## PbO2 in I41/amd
DFT-PBEsol results
volume: 16.1 Å³ per atom
measured: PbO2 (P42/mnm): volume 13.87 Å³/atom (diffraction)

## trigonal In2GaNSb2 in P3m1
r2SCAN+SOC results
volume: 25.9 Å³ per atom

## cubic CdHf3N4 in Pm-3m
DFT-r2SCAN results
volume: 12.0 Å³ per atom

## hexagonal YAlCO in P6_3mc
MS-B86bl results
volume: 13.6 Å³ per atom

## tetragonal BeCdO2 in I-42d, at 12 GPa
MS-PBEl results
volume: 9.9 Å³ per atom

## hexagonal HfAgGa in P-6m2
DFT-PBEsol results
volume: 17.5 Å³ per atom

## monoclinic ordered In0.5Ga0.25Al0.25P0.5As0.5 in Cm
MACE-MPA-0 (machine-learned potential) results
volume: 25.0 Å³ per atom

## orthorhombic ordered Mg0.25Cd0.75O in Cmmm
DFT-PBEsol results
volume: 12.1 Å³ per atom

## Fe2CoPt3 in P2/m
EAM (force field) results
volume: 12.8 Å³ per atom

## orthorhombic ordered Ba0.25Sr0.75O in Cmmm
DFT-PBEsol results
volume: 17.8 Å³ per atom

## Ta2CSe2 in C2/m
BEEF-vdW results
volume: 18.6 Å³ per atom

## hexagonal SnN in P-62m
optB88-vdW results
volume: 14.9 Å³ per atom

## rhombohedral AuIrSe2 in R-3m
DFT-r2SCAN results
volume: 22.3 Å³ per atom

## orthorhombic Rh2Ni3 in Immm, -1% biaxial strain in the (100) plane
DFT-PBEsol results
volume: 11.6 Å³ per atom

## tetragonal LaLuZrGa2 in I-4m2, at 2 GPa
DFT-r2SCAN results
volume: 24.2 Å³ per atom

## tetragonal BaYNO in P4/mmm
DFT-PBEsol results
volume: 17.8 Å³ per atom

## LaAlSeS in Pm, -0.8% biaxial strain in the (001) plane
DFT-PBEsol results
volume: 22.6 Å³ per atom

## Sc2SnN in R-3m
DFT-r2SCAN results
volume: 17.0 Å³ per atom

## orthorhombic TlCl in Cmcm
optPBE-vdW results
volume: 32.1 Å³ per atom
measured: TlCl (Pm-3m): volume 29.68 Å³/atom (diffraction)

## rhombohedral InSbO3 in R3m
SevenNet-0 (machine-learned potential) results
volume: 16.5 Å³ per atom

## CoGe in P6/mmm
HISS results
volume: 13.0 Å³ per atom

## beta-PbO
rVV10 results
volume: 20.0 Å³ per atom
measured: volume 19.30 Å³/atom (diffraction)

## Pb3O4 in Pbam, +1.5% biaxial strain in the (100) plane
DFT (LDA) results
volume: 16.1 Å³ per atom
measured: unstrained Pb3O4 (P42/mbc): volume 18.20 Å³/atom (293 K, diffraction)

## tetragonal Fe6AlGe in P4/mmm
DFT-HSE06 results
volume: 12.9 Å³ per atom